First-principles data

Calculations on Ni4CdZnO8 (I-4m2) with PBE yield a net magnetic moment μ of 0.29 μ_B/atom.
Calculations on ReNbSSe3 (P3m1) with rev-vdW-DF2 yield a formation enthalpy of -0.56 eV atom⁻¹.
With PBE, we obtain for NiCaPCl (I-4m2) a density of 3.346 g/cm³, a nearest-neighbor distance averaged over all atoms of 2.504 Å, a cell parameter a of 5.409 Å, a c of 11.21 Å and a ⟨d⟩ from the Ca site to its 5 NNs of 2.714 Å.
With PBEsol, we obtain for Ga4N2PAs (I-42m) (+3% biaxial strain parallel to (110)) an E(ε) − E(0) of 17.63 meV/atom and an average in-plane normal stress (+ tensile, − compressive) of 5.885 GPa.
With GFN1-xTB (tight binding), we obtain for Ga4PN3 (P-43m) a mean atomic volume of 15.2 Å³ per atom.
With PBEsol, we obtain for Al3InPAs3 (Pm) (-0.8% strain applied along the [001] axis) a cell parameter a of 6.642 Å, a b lattice parameter of 4.051 Å, a c of 6.942 Å, a density of 4.014 g/cm³, a nearest-neighbor distance averaged over all atoms of 2.441 Å and a smallest first-neighbour distance of aluminum of 2.397 Å.
With PET-OMat-S (machine-learned potential), we obtain for TaSi5Ge6 (P-4m2) (at 6 GPa) a mean atomic volume of 21.0 Å³ per atom.
With MS2, we obtain for TaAs (I4_1md) a formation enthalpy of -0.61 eV atom⁻¹.
Calculations on HfSiC2 (P63mc) (-0.8% biaxial strain in the (0001) plane) with PBEsol yield a cell parameter a of 3.315 Å, a c of 10.81 Å, a density of 7.445 g/cm³, a nearest-neighbor distance averaged over all atoms of 1.942 Å, a smallest first-neighbour distance of hafnium of 2.071 Å and a longest Hf–X distance (X = first-shell neighbor) of 2.228 Å.
With PET-OMat-S (machine-learned potential), we obtain for GdTaP2Cl2 (R-3m) a lowest q = 0 optical phonon frequency ν_opt (minus sign if imaginary) of -103.9 cm^-1.
Calculations on NiCu3 (I4/mmm) (-2% strain applied along the [100] axis) with r2SCAN yield a mean Fermi velocity ⟨v_F⟩ of 5.872 10⁵ m/s, an E(ε) − E(0) of 1.308 meV/atom and a uniaxial stress (tension positive) of -1.744 GPa.
With GLLB-SC, we obtain for Rb2Se3 (Cmc2_1) (-0.75% strain applied along the [010] axis) a theoretical bandgap energy of 1.57 eV.
With rev-vdW-DF2, we obtain for VInP2Cl2 (Pm) (-1% biaxial strain parallel to (100)) a largest atomic spin magnetic moment of 1.741 Bohr magnetons, an E(ε) − E(0) of 0.722 meV/atom and an average in-plane normal stress (+ tensile, − compressive) of -0.525 GPa.
With PBEsol, we obtain for Hf2BiNaO6 (R3) a lowest q = 0 optical phonon frequency ν_opt (minus sign if imaginary) of 105.0 cm^-1.
With PBEsol, we obtain for Ta2SrBa3O9 (P-3m1) a mean atomic volume of 15.4 Å³ per atom. In experiments on Ta2SrBa3O9 (P63/mmc), the volume is 16.34 Å³/atom (diffraction).
Calculations on MoTi3Si8 (P2/m) with PET-OMAD-S (machine-learned potential) yield a mean atomic volume of 13.7 Å³ per atom.